Measurements on KN3 (I4/mcm) find a highest zone-centre phonon of 2002 cm⁻¹ (infrared). According to PET-OMat-S (machine-learned potential), KN3 in P4/mmm (remark: without LO-TO splitting) has a highest Γ-point phonon frequency of 2183 1/cm.
According to LAK, Ba2Zn2SiGe in P-6m2 (in the unit cell of Ba2Zn2SiSn) has a computed band gap of 0.00 eV.